First-principles data

Calculations on cubic perovskite strontium ferrate(IV) in Pm-3m (+3% strain applied along the [001] axis) with HSE06 hybrid DFT yield a V/N of 11 Å³/atom.
Calculations on V$_2$In$_3$ in C2/m with r2SCAN+SOC yield a V/N of 19 Å³/atom.
With HSE06 hybrid DFT, we obtain for Li3NbO4 in I4/mmm a V/N of 9 Å³/atom. As measured, Li3NbO4 (C2/m) has a volume of 9.48 Å³/atom (300 K, diffraction).
Calculations on Li$_3$Nb$_2$VCo$_3$Al$_3$ in Imm2 with revPBE0 yield a V/N of 12 Å³/atom.
With PET-OMAD-S (machine-learned potential), we obtain for Ni$_2$Si$_3$ in P6$_3$/mmc a V/N of 13 Å³/atom.
With PET-MAD-S 1.6 (machine-learned potential), we obtain for MgZnK$_2$F$_6$ in Fm-3m a V/N of 13 Å³/atom.
With MS2, we obtain for cubic zinc telluride (ε$_{biax}$ = +2.25% in the (111) plane) a V/N of 29 Å³/atom. When unstrained ZnTe (F-43m) is measured, the volume is 28.22 Å³/atom (diffraction).
Calculations on bismuth selenochloride in P3m1 with r2SCAN+D4 yield a V/N of 30 Å³/atom.
With PET-OMat-S (machine-learned potential), we obtain for ZnSi in P21/m a V/N of 18 Å³/atom.
Calculations on BiPTe$_2$Br$_2$ in Pm with PET-OMat-S+D3(BJ) (machine-learned potential) yield a V/N of 31 Å³/atom.
Calculations on SnGeSeTe in P4mm (at 4.5 gigapascals) with SOGGA11 yield a V/N of 24 Å³/atom.
With HSE06 hybrid DFT, we obtain for MgScSe2 in R-3m a V/N of 20 Å³/atom.
Calculations on BaZrP2 in R-3m with r2SCAN+SOC yield a V/N of 25 Å³/atom.
Calculations on NaPbSb in F-43m with MACE-MPA-0 (machine-learned potential) yield a V/N of 35 Å³/atom.
With DFT-LDA, we obtain for TiGaAs in P4/nmm a V/N of 16 Å³/atom.
With DFT (PBEsol), we obtain for ordered Mg$_{0.4}$Cd$_{0.6}$Se in I-4m2 a V/N of 27 Å³/atom.
Calculations on BeZn$_4$S$_4$Se in R3m with r2SCAN meta-GGA yield a V/N of 19 Å³/atom.
With HSE06 hybrid DFT, we obtain for Cd2HgSe3 in Cc (-0.75% biaxial strain in the (001) plane) a V/N of 29 Å³/atom.
With LAK, we obtain for GaAlAsSb in R3m (-1% biaxial strain in the (0001) plane) a V/N of 27 Å³/atom.
Calculations on BeCu$_2$Br$_4$ in I-42m with r2SCAN meta-GGA yield a V/N of 24 Å³/atom.
With PET-OMAD-S (machine-learned potential), we obtain for Li$_2$TlAlSe$_4$ in I-4 (ε$_{biax}$ = -2% in the (001) plane) a V/N of 24 Å³/atom.
Calculations on Ag$_2$HgGeTeS$_3$ in Cm with HSE06 hybrid DFT yield a V/N of 25 Å³/atom.
With DFT (PBEsol), we obtain for Na$_2$InI$_3$ in Immm a V/N of 36 Å³/atom.
Calculations on K4Cu4SeS3 in Imm2 (-2.4% biaxial strain in the (010) plane) with PET-OMAD-S+D3(BJ) (machine-learned potential) yield a V/N of 20 Å³/atom.
Calculations on NbWRu6Si4 in I4/mmm with r2SCAN meta-GGA yield a V/N of 13 Å³/atom.
Calculations on CaGaH$_5$ in P2$_1$ with HSE06 hybrid DFT yield a V/N of 11 Å³/atom.
Calculations on AgCdI$_3$ in C2/m with DFT-LDA yield a V/N of 33 Å³/atom.
With r2SCAN meta-GGA, we obtain for InGa$_2$P$_2$As in I-4m2 a V/N of 23 Å³/atom.
With DFT (PBEsol), we obtain for Pb$_3$SnSe$_4$ in R-3m (ε$_{biax}$ = -3% in the (0001) plane) a V/N of 27 Å³/atom.
Calculations on Cu$_2$Ga$_2$Se$_3$S in C2 (at 4 gigapascals) with r2SCAN meta-GGA yield a V/N of 20 Å³/atom.
With r2SCAN+SOC, we obtain for MgAg$_2$Cu in I4/mmm a V/N of 16 Å³/atom.
With rev-vdW-DF2, we obtain for Pb5S2Se3 in R3m (remark: doubtful: it relaxed to a cell whose proportions differ from the given one's by over 8%) a V/N of 37 Å³/atom.